GGA-PBEsol gives Li2Ni2TeO6 (C2/m) (remark: not the ground state) a ΔEf of -1.26 eV/atom.
GGA-PBEsol predicts that Ti4SnSb (#187) has a ΔEf of -0.42 eV/atom.
MS-PBEl predicts that La2PdCdSb2O2 (#115) (remark: doubtful: it includes the strain energy of another functional's geometry) has a ΔEf of -1.80 eV/atom.
GGA-PBEsol gives RhPdP (#129) a ΔEf of -0.68 eV/atom.
MACE-MPA-0 (machine-learned potential) gives NiPdSi2 (#99) a ΔEf of -0.42 eV/atom.
WC gives K2PdHg2Cl8 (#12) (remark: doubtful: it relaxed to a cell whose proportions differ from the given one's by over 8%) a ΔEf of -1.35 eV/atom.
RPA@r²SCAN predicts that RhNiAl2 (Pmma) has a ΔEf of -0.83 eV/atom.
GGA-PBEsol gives Rb2LiAuH6 (#139) a ΔEf of -0.19 eV/atom.
optB88-vdW predicts that AgCu3Sn3 (I4mm) (remark: doubtful: it includes the strain energy of another functional's geometry) has a ΔEf of 0.12 eV/atom.
HSE06 gives NiAl (#166) (remark: doubtful: it includes the strain energy of another functional's geometry) a ΔEf of -0.45 eV/atom. In experiments on NiAl (Pm-3m), the formation enthalpy is -120 kJ/mol, or -0.64 eV/atom (thermochemical measurement).
GGA-PBEsol predicts that PtNiSi (#129) has a ΔEf of -0.71 eV/atom.
rev-vdW-DF2 gives Fe5Pt4Ni (#123) (remark: doubtful: it includes the strain energy of another functional's geometry) a ΔEf of -0.15 eV/atom.
AM05 predicts that Mo3Co2NiSi3 (#156) (remark: doubtful: it includes the strain energy of another functional's geometry) has a ΔEf of -0.03 eV/atom.
RPA@r²SCAN gives Zr2MoSb (#123) a ΔEf of -0.41 eV/atom.
MACE-MPA-0 (machine-learned potential) gives BaCa2ZnSnSiO8 (P3) a ΔEf of -2.52 eV/atom.
SevenNet-l3i5 (machine-learned potential) predicts that Cs2PdF3I (#38) has a ΔEf of -1.92 eV/atom.
RPA@PBEsol predicts that NiFe (#221) (remark: doubtful: it includes the strain energy of another functional's geometry) has a ΔEf of -0.02 eV/atom.
PBEsol+D3(BJ) gives KTlHg2Sb2 (P-3m1) (remark: doubtful: it includes the strain energy of another functional's geometry) a ΔEf of -0.12 eV/atom.
SCAN+rVV10 gives PbCd2SeTe2 (#156) (remark: doubtful: it includes the strain energy of another functional's geometry) a ΔEf of -0.39 eV/atom.
GGA-PBEsol predicts that Mg2CdZnS4 (#1) (remark: doubtful: it relaxed to a cell whose proportions differ from the given one's by over 8%) has a ΔEf of -1.07 eV/atom.
PET-MAD-S 1.6 (machine-learned potential) predicts that La2Au6Al (#164) has a ΔEf of -0.71 eV/atom.
LDA gives LiSr2RuO6 (#87) (remark: doubtful) a ΔEf of -2.31 eV/atom.
LDA predicts that Ti3InO (#63) (remark: doubtful: it includes the strain energy of another functional's geometry) has a ΔEf of -1.41 eV/atom.
r²SCAN predicts that ZrMoNi2Ge4 (#99) has a ΔEf of -0.36 eV/atom.